Sr2Au3Al [Pmm2] | r²SCAN | lattice parameter a: 4.113 Å | b: 4.604 Å | length of lattice vector c: 8.084 Å | density: 8.604 g cm⁻³ | average distance from each atom to its closest neighbor: 2.829 Å | average distance d_avg from Al to the 3 nearest atoms: 2.546 Å
LaScO₄ [Cm] | r²SCAN | lattice parameter a: 6.627 Å | b: 3.837 Å | length of lattice vector c: 6.195 Å | density: 5.274 g cm⁻³ | average distance from each atom to its closest neighbor: 1.939 Å | average distance d_avg from La to the 7 nearest atoms: 2.442 Å
CsCdN₃O₆ [R3] | HSE | lattice parameter a: 7.818 Å | length of lattice vector c: 9.495 Å [experiment: a = 7.72 Å (powder X-ray diffraction)]
HfZrB₄ [P6/mmm], sodium atom occupying a zirconium lattice site, sublattice concentration 1/4 | r²SCAN | lattice parameter a: 3.145 Å | length of lattice vector c: 7.088 Å | average nearest-neighbor distance at the 12-coordinate dopant site: 2.569 Å | change in average atomic volume: 0.366 %
A15 Nb₃Bi, tin atom occupying a bismuth lattice site, sublattice concentration 1/8 | r²SCAN | lattice parameter a: 5.346 Å | average nearest-neighbor distance at the 12-coordinate dopant site: 2.963 Å | change in average atomic volume: -0.304 %
Zr₃Fe₂Cu₂P₄ [P3̄m1], tantalum atom occupying a zirconium lattice site (next to 6 Cu and 6 P), sublattice concentration 1/9 | r²SCAN | lattice parameter a: 3.724 Å | length of lattice vector c: 13.28 Å | average nearest-neighbor distance at the 12-coordinate dopant site: 2.800 Å | change in average atomic volume: -0.984 %
Ba3MgTa2O9 [P-3m1], Mo substituting for Ta, 1 in 6 | r²SCAN | lattice parameter a: 5.782 Å | length of lattice vector c: 7.077 Å | average nearest-neighbor distance at the 6-coordinate dopant site: 1.998 Å | change in average atomic volume: -0.334 %
Zr₃S₂Se₃Te [Cm] | HSE06+D3 | lattice parameter a: 14.51 Å | b: 3.769 Å | length of lattice vector c: 9.041 Å | density: 4.936 g cm⁻³ | average distance from each atom to its closest neighbor: 2.623 Å | conventional unit-cell parameter β: 107.1 deg